crystal, space group, system, functional, remark, result, measured
hexagonal YFe3Si2, P6/mmm, -, r²SCAN, -, maximum local magnetic moment 2.29 μ_B; saturation magnetization 0.00 T; magnitude of the spin polarization at the Fermi level 0.00 %; energy of the lowest non-ferromagnetic order relative to the ferromagnetic state -92 meV per magnetic atom, -
monoclinic Bi2PtO6, C2/c, -, r2SCAN+rVV10, -, formation energy per atom -0.98 eV atom⁻¹, -
cubic CaPtTe, F-43m, start: HSE06, G0W0 from HSE06 with spin-orbit coupling, -, energy margin of the topological classification (G0W0) 0.47 eV; signed inversion gap at the G0W0 level (negative when bands are inverted) -0.88 eV; persistent inversion energy in the single-shot GW approximation -0.47 eV, -
rhombohedral RbKLiAlH6, R-3m, -, r²SCAN, -, shear modulus G 21 GPa; elastic modulus (E) 51 GPa, -
tetragonal MgTa2Mn, P4/nmm, -, r²SCAN, the magnetic order is undecided, maximum local magnetic moment 3.29 μ_B; saturation magnetization 0.04 T; magnitude of the spin polarization at the Fermi level 2 %; energy of the lowest non-ferromagnetic order relative to the ferromagnetic state 0.0 meV per magnetic atom, -
monoclinic Mn3Pd7, C2/m, -, r²SCAN, -, V/N 14.9 A^3/atom, -
trigonal Ni2WO6, P-3, -, r2SCAN+U, -, density 6.10 g/cm³; decomposition energy (negative if stable) 89 meV per atom, -
tetragonal YScMnNiIr, I4/mmm, -, r²SCAN, -, formation energy per atom -0.48 eV atom⁻¹, -
alpha2-trititanium aluminide, -, -, r²SCAN, -, density 4.28 g/cm³; decomposition energy (negative if stable) -41 meV per atom; cohesive energy per atom 4.71 eV atom⁻¹; density of states at the Fermi level 0.53 per eV per atom, density 4.2 g/cm³
Al2Sn2O5, P2/c, -, r²SCAN, -, formation energy per atom -2.41 eV atom⁻¹, -
hexagonal FeS (iron monosulfide), P-62m, -, r2SCAN+rVV10, -, net spin moment 0.00 Bohr magnetons per atom, -
cubic Ti4Fe3CoSb4, P-43m, -, r²SCAN, -, maximum local magnetic moment 1.92 μ_B; saturation magnetization 0.16 T; magnitude of the spin polarization at the Fermi level 95 %; energy of the lowest non-ferromagnetic order relative to the ferromagnetic state 19 meV per magnetic atom, -
monoclinic FeO(OH) (iron(III) oxyhydroxide), Cm, -, r2SCAN+U+rVV10, -, maximum local magnetic moment 3.99 μ_B; saturation magnetization 0.00 T; energy of the lowest non-ferromagnetic order relative to the ferromagnetic state -177 meV per magnetic atom, "FeO(OH) (Pnma): ordered moment 3.8 μB (powder, for Fe, quoted from Bocquet and Kennedy); FeO(OH) (goethite, Pnma): saturation magnetisation 0.0025 T (weak moment from uncompensated spins at vacancies)"
tetragonal LiBO2 (lithium metaborate), P41212, -, r²SCAN, -, shear modulus G 115 GPa; elastic modulus (E) 281 GPa, -
tetragonal Hf2Ti3Co2Pd13, P4/mmm, -, "PBEsol+DMFT at 600 K with a fixed double counting, paramagnetic", -, paramagnetic DMFT band gap 0.0 eV; mass renormalisation factor within DMFT 1.59; γ_DMFT per f.u. 32.3 mJ/(mol K²); maximum instantaneous local moment along a single axis (DMFT) 1.61 μ_B; largest long-lived local moment along one axis in paramagnetic DMFT 0.50 μ_B, -
rhombohedral Th2TiWN6, R3, -, HSE, -, theoretical minimum direct band gap 2.58 eV, -
orthorhombic SrW2O7, Cmc21, -, r²SCAN, -, formation energy per atom -2.58 eV atom⁻¹, -
cubic Co4BeSi8, Pm-3m, -, r²SCAN, -, bulk modulus B 200 GPa, -
rhombohedral Ni3SiO5, R-3m, -, r2SCAN+U, -, V/N 10.1 A^3/atom, -
Sb2Po2Se, R-3m, start: HSE06, G0W0 from HSE06 with spin-orbit coupling, -, energy margin of the topological classification (G0W0) 0.62 eV; signed inversion gap at the G0W0 level (negative when bands are inverted) -0.90 eV; persistent inversion energy in the single-shot GW approximation -0.62 eV, -
rhombohedral ScNiZn3Bi4, R3m, -, r2SCAN+rVV10, -, density 7.92 g/cm³; decomposition energy (negative if stable) 280 meV per atom; cohesive energy per atom 2.71 eV atom⁻¹; density of states at the Fermi level 0.48 per eV per atom, -
orthorhombic ordered Ge0.75Si0.25O2, Cmmm, -, r²SCAN, -, net spin moment 0.00 Bohr magnetons per atom, -
orthorhombic SrMgIn2O5, Pnma, -, r²SCAN, -, formation energy per atom -2.24 eV atom⁻¹, -
monoclinic CoSnAs, P21/c, -, "the learned potential PET-OMATPES, at its own relaxed structure and not DFT's", -, "MLIP-relaxed volume 17.76 A^3/atom; MLIP formation energy (MLIP-relaxed structures) -0.116 eV atom⁻¹; formation energy with respect to competing phases, with relaxations and energies from the same ML interatomic potential 36 meV per atom", -